Mn2NiNb2O8 [C2/c] by r2SCAN -> largest spin moment on one atom 4.460 μB
KCoF3 (potassium cobalt fluoride) [P4/mmm] by PBEsol -> largest spin moment on one atom 2.517 μB [experiment: ordered moment = 3.33 μB (powder, for Co, neutron diffraction)]
MnS (manganese sulfide) [I-4m2] by HSE06 -> largest spin moment on one atom 4.375 μB [experiment: MnS (α, Fm-3m): ordered moment = 5 μB (for Mn, 4.2 K)]
Sr4Ni6MoO16 [Fmm2] by r2SCAN -> largest spin moment on one atom 1.810 μB
CeTe3, sheet, -1% biaxial strain in its plane by LDA -> largest spin moment on one atom 0.658 μB, energy relative to the unstrained cell 3.441 meV/atom, mean in-plane stress, positive in tension -2.257 N/m
EuB4O7 [Pmn21] by PBE+U -> largest spin moment on one atom 6.740 μB
CaCr2Si2O8 [P-3c1] by r2SCAN -> largest spin moment on one atom 2.800 μB
V3Al9Ge [P63/mmc] by PBE -> largest spin moment on one atom 0.000 μB